First-principles data

1. La3AuN3 (space group P4/mmm): HSEsol electronic DOS in a window of about ±0.2 eV centered on the Fermi energy 0.220 states/eV per atom
2. bcc K: r²SCAN volume 76.4 Å3/atom [experiment: volume 71.77 Å³/atom (66 K, diffraction)]